pyrochlore Ca₂Ta₂O₇, -3% uniaxial strain along [111] by PET-OMat-S (machine-learned potential) => volume 13 Å³/atom; vs measured: unstrained Ca2Ta2O7 (Fd-3m): volume 12.67 Å³/atom (diffraction)
titanium copper boride (TiCuB) [No. 63], -1.5% biaxial strain in the (001) plane by r2SCAN+D3(BJ) => volume 10 Å³/atom
LaRu₂GeSi [No. 107] by DFT (PBEsol) => volume 18 Å³/atom
cesium thallium mercury sulfide (CsTlHgS₂) [No. 13] by DFT (PBEsol) => volume 34 Å³/atom
Sr-Mg-Ag-Sn compound SrMgAgSn₂ [No. 119], -3% uniaxial strain along [001] by AM05 => volume 26 Å³/atom
Ca-Rh-Co compound Ca₂Rh₃Co [No. 166] by DFT (PBEsol) => volume 17 Å³/atom
Hf-Au-In compound HfAu₂In [No. 123] by DFT (PBEsol) => volume 19 Å³/atom; vs measured: HfAu2In (Fm-3m): volume 17.28 Å³/atom (diffraction)
beta-Mg₃As₂ by DFT (PBEsol) => volume 21 Å³/atom; vs measured: Mg3As2 (Pn-3m): volume 22.70 Å³/atom (diffraction)
Sr2Au3Ge [R-3m], +1.5% biaxial strain in the (0001) plane by r2SCAN-L => volume 24 Å³/atom
Zr-Ni-Al compound ZrNi₆Al [No. 123], +1.5% biaxial strain in the (110) plane by DFT (r2SCAN) => volume 12 Å³/atom
Rb₃K₂AgBiSb [No. 160] by DFT-LDA => volume 36 Å³/atom
barium palladium telluride (BaPdTe) [No. 216] by r2SCAN0 => volume 30 Å³/atom